Calculated properties

Formula & Symmetry & Method & Remark & Result & experiment \\
\hline
Sr3O2Se & P-3m1 & MACE-MPA-0+D3(BJ) (machine-learned potential) & - & elastic constant C44 42.63 GPa; Poisson's ratio (Hill average) 0.273; longitudinal speed of sound in a polycrystal 4.689 km/s; transverse speed of sound in a polycrystal 2.619 km/s; elastic Debye temperature 314.1 K & - \\
ordered Ga0.5Al0.5N & P3m1 & PET-MAD-S 1.6 (machine-learned potential) & - & elastic constant C44 102.5 GPa; Poisson's ratio (Hill average) 0.248; Vickers hardness (empirical estimate) 17.84 GPa; longitudinal speed of sound in a polycrystal 8.617 km/s; transverse speed of sound in a polycrystal 4.988 km/s; elastic Debye temperature 743.3 K & - \\
MnFePtNi9 & P4mm & PET-OMat-S (machine-learned potential) & - & elastic constant C44 122.8 GPa & - \\
niobium nitride & I41md & SevenNet-l3i5 (machine-learned potential) & - & elastic constant C44 109.5 GPa; Poisson's ratio (Hill average) 0.274; longitudinal speed of sound in a polycrystal 7.528 km/s; transverse speed of sound in a polycrystal 4.201 km/s; elastic Debye temperature 624.7 K & NbN (hexagonal epsilon-NbN, P63/mmc): Poisson's ratio 0.272 (ceramic, 300 K, ultrasonic interferometry), longitudinal speed of sound 8.77 km/s (ceramic, 300 K, ultrasonic interferometry), transverse speed of sound 4.91 km/s (ceramic, 300 K, ultrasonic interferometry), Debye temperature 738 K (ceramic, 300 K, from elastic constants, ultrasonic interferometry) \\
hcp titanium & - & PET-OMat-S (machine-learned potential) & - & elastic constant C44 48.58 GPa; Poisson's ratio (Hill average) 0.265; longitudinal speed of sound in a polycrystal 6.407 km/s; transverse speed of sound in a polycrystal 3.625 km/s; elastic Debye temperature 463.9 K & C44 46.5 GPa (single crystal), Poisson's ratio 0.321 (isotropic), longitudinal speed of sound 6070 m/s (298 K), transverse speed of sound 3092 m/s (hcp, polycrystal), Debye temperature 420 K (compiled low-temperature limit) \\
ruthenium & - & GFN1-xTB (tight binding) & - & elastic constant C44 130.5 GPa & C44 189.2 GPa (hexagonal, single crystal, 293 K, ultrasonic) \\
SnSi7 & P-4m2 & PET-OMat-S (machine-learned potential) & - & elastic constant C44 59.81 GPa; Poisson's ratio (Hill average) 0.235; Vickers hardness (empirical estimate) 7.487 GPa; longitudinal speed of sound in a polycrystal 6.944 km/s; transverse speed of sound in a polycrystal 4.088 km/s; elastic Debye temperature 480.9 K & - \\
InGaAlSb3 & P3m1 & DFT (PBEsol) & doubtful & elastic constant C44 21.75 GPa; Poisson's ratio (Hill average) 0.340; Vickers hardness (empirical estimate) 2.635 GPa; longitudinal speed of sound in a polycrystal 3.728 km/s; transverse speed of sound in a polycrystal 1.836 km/s; elastic Debye temperature 195.7 K & - \\
Ru4Pb3Si & R3 & PET-MAD-S 1.6 (machine-learned potential) & - & elastic constant C44 32.66 GPa & - \\
BaNb2Ta2O11 & R-3m & PET-OMat-S+D3(BJ) (machine-learned potential) & - & elastic constant C44 39.18 GPa; Poisson's ratio (Hill average) 0.312; longitudinal speed of sound in a polycrystal 5.062 km/s; transverse speed of sound in a polycrystal 2.646 km/s; elastic Debye temperature 342.2 K & - \\
LaInGa & P-6m2 & SevenNet-0 (machine-learned potential) & - & elastic constant C44 9.62 GPa; Poisson's ratio (Hill average) 0.449 & - \\
Co2NCl & P3m1 & MACE-MPA-0 (machine-learned potential) & doubtful: it relaxed to a cell whose proportions differ from the given one's by over 8% & elastic constant C44 26.53 GPa; Poisson's ratio (Hill average) 0.298; longitudinal speed of sound in a polycrystal 4.465 km/s; transverse speed of sound in a polycrystal 2.394 km/s; elastic Debye temperature 328.4 K & - \\
ordered Sn0.75Ge0.25O2 & R-3 & PET-OMAD-S+D3(BJ) (machine-learned potential) & - & elastic constant C44 97.67 GPa; Poisson's ratio (Hill average) 0.281; longitudinal speed of sound in a polycrystal 7.053 km/s; transverse speed of sound in a polycrystal 3.892 km/s; elastic Debye temperature 592.6 K & - \\
CaZnO2 & P-4m2 & SevenNet-l3i5 (machine-learned potential) & - & elastic constant C44 31.64 GPa; Poisson's ratio (Hill average) 0.384; longitudinal speed of sound in a polycrystal 5.789 km/s; transverse speed of sound in a polycrystal 2.512 km/s; elastic Debye temperature 342.8 K & - \\
germanium dioxide & P41212 & DFT-LDA & - & elastic constant C44 45.40 GPa & - \\
SrSnSe2 & R-3m & PET-OMat-S (machine-learned potential) & - & elastic constant C44 36.22 GPa; Poisson's ratio (Hill average) 0.256; longitudinal speed of sound in a polycrystal 3.931 km/s; transverse speed of sound in a polycrystal 2.250 km/s; elastic Debye temperature 239.4 K & - \\
ordered Sc0.5Al0.5N & R-3m & PET-OMat-S (machine-learned potential) & - & elastic constant C44 129.0 GPa; Poisson's ratio (Hill average) 0.233; longitudinal speed of sound in a polycrystal 9.860 km/s; transverse speed of sound in a polycrystal 5.820 km/s; elastic Debye temperature 891.4 K & - \\
CdHgBe2S4 & P3m1 & PET-OMat-S (machine-learned potential) & - & elastic constant C44 25.33 GPa & - \\
ordered GaSe0.5S0.5 & P-3m1 & PET-MAD-S 1.6+D3(BJ) (machine-learned potential) & - & elastic constant C44 10.10 GPa; Poisson's ratio (Hill average) 0.255 & - \\
Ta2MoC3 & P-3m1 & PET-OMat-S (machine-learned potential) & - & elastic constant C44 214.1 GPa; Poisson's ratio (Hill average) 0.272; longitudinal speed of sound in a polycrystal 6.583 km/s; transverse speed of sound in a polycrystal 3.684 km/s; elastic Debye temperature 549.5 K & - \\
copper & - & DFT (PBEsol) & - & elastic constant C44 93.38 GPa; Poisson's ratio (Hill average) 0.340; longitudinal speed of sound in a polycrystal 5.188 km/s; transverse speed of sound in a polycrystal 2.552 km/s; elastic Debye temperature 379.8 K & C44 75.4 GPa (fcc), Poisson's ratio 0.35 (fcc, 293 K), longitudinal speed of sound 4.76 km/s (293 K, ultrasonic), transverse speed of sound 2.26 km/s (293 K, isotropic solid), Debye temperature 344 K (fcc) \\
ordered Sr0.5Ba0.5NbO3 & P4/mmm & MACE-MPA-0 (machine-learned potential) & - & elastic constant C44 53.99 GPa & - \\
wurtzite indium arsenide & - & PW91 & doubtful & elastic constant C44 20.36 GPa; Poisson's ratio (Hill average) 0.288; Vickers hardness (empirical estimate) 3.609 GPa; longitudinal speed of sound in a polycrystal 3.898 km/s; transverse speed of sound in a polycrystal 2.126 km/s; elastic Debye temperature 227.7 K & InAs (F-43m): Poisson's ratio 0.3, Knoop hardness 381 kgf/mm² (300 K), longitudinal speed of sound 4.28 km/s, transverse speed of sound 2.35 km/s, Debye temperature 249 K (bulk value) \\
Pt3RhAl4 & R3 & MACE-MPA-0 (machine-learned potential) & - & elastic constant C44 81.39 GPa & - \\
ilmenite-type magnesium metastannate & - & PET-OMat-S (machine-learned potential) & - & elastic constant C44 65.06 GPa; Poisson's ratio (Hill average) 0.276; longitudinal speed of sound in a polycrystal 6.613 km/s; transverse speed of sound in a polycrystal 3.677 km/s; elastic Debye temperature 536.5 K & - \\
Pb3HfTi2O9 & P-3m1 & MACE-MPA-0 (machine-learned potential) & - & elastic constant C44 72.16 GPa; Poisson's ratio (Hill average) 0.251; longitudinal speed of sound in a polycrystal 5.157 km/s; transverse speed of sound in a polycrystal 2.975 km/s; elastic Debye temperature 415.1 K & - \\
AuGa2 & Fm-3m & DFT (PBEsol) & - & elastic constant C44 26.97 GPa; Poisson's ratio (Hill average) 0.396; longitudinal speed of sound in a polycrystal 3.414 km/s; transverse speed of sound in a polycrystal 1.417 km/s; elastic Debye temperature 179.1 K & Debye temperature 192 K (CaF2 type, calorimetric, from 1.4-4.2 K heat capacity, low-temperature calorimetry) \\
BeZn4S5 & I-4m2 & PET-OMAD-S (machine-learned potential) & - & elastic constant C44 51.68 GPa; Poisson's ratio (Hill average) 0.292; longitudinal speed of sound in a polycrystal 5.742 km/s; transverse speed of sound in a polycrystal 3.112 km/s; elastic Debye temperature 393.5 K & - \\
TiZn2 & Fd-3m & DFT-LDA & - & elastic constant C44 95.70 GPa; largest spin moment on one atom 0.711 μB; Poisson's ratio (Hill average) 0.243; longitudinal speed of sound in a polycrystal 6.214 km/s; transverse speed of sound in a polycrystal 3.621 km/s; elastic Debye temperature 497.1 K & - \\
ordered CdSe0.8Te0.2 & I-4m2 & PET-OMat-S+D3(BJ) (machine-learned potential) & - & elastic constant C44 19.63 GPa; Poisson's ratio (Hill average) 0.369; longitudinal speed of sound in a polycrystal 3.435 km/s; transverse speed of sound in a polycrystal 1.567 km/s; elastic Debye temperature 169.5 K & - \\
ordered Al0.8In0.2N & R-3m & PET-OMat-S (machine-learned potential) & - & elastic constant C44 144.3 GPa; Poisson's ratio (Hill average) 0.212; longitudinal speed of sound in a polycrystal 9.014 km/s; transverse speed of sound in a polycrystal 5.448 km/s; elastic Debye temperature 852.7 K & - \\
PtPbSTe & R3m & MACE-MPA-0 (machine-learned potential) & - & elastic constant C44 8.70 GPa; Poisson's ratio (Hill average) 0.420; longitudinal speed of sound in a polycrystal 2.673 km/s; transverse speed of sound in a polycrystal 0.995 km/s; elastic Debye temperature 116.0 K & - \\